Computed values

Q: What does DFT (r2SCAN) give for ScMn2Pt9 (P4/mmm, tetragonal)?
A: The volume is 15 Å³ per atom.

Q: What does DFT (r2SCAN) give for C40 CrSi2 (P6222)?
A: The volume is 12 Å³ per atom.
Experimentally, CrSi2 (P6222) has a volume of 12.02 Å³/atom (diffraction).

Task: estimate the DFT (r2SCAN) result for Zr2Ti4Co3C3 (C2/c, monoclinic).
Answer: volume 13 Å³ per atom

Q: What does DFT (r2SCAN) give for Sc3TiNb3N8 (R-3m)?
A: The volume is 11 Å³ per atom.

Task: estimate the DFT (r2SCAN) result for Y2MgNi4Ge3 (P-4m2, tetragonal).
Answer: volume 16 Å³ per atom

Q: What does DFT (r2SCAN) give for Sc6Pd5Ag (Immm, orthorhombic)?
A: The volume is 18 Å³ per atom.

Task: estimate the r²SCAN+U result for Rb3UCl6 (P21/c).
Answer: volume 36 Å³ per atom

Task: estimate the DFT (r2SCAN) result for Sc6TiIn5 (Cmmm).
Answer: volume 22 Å³ per atom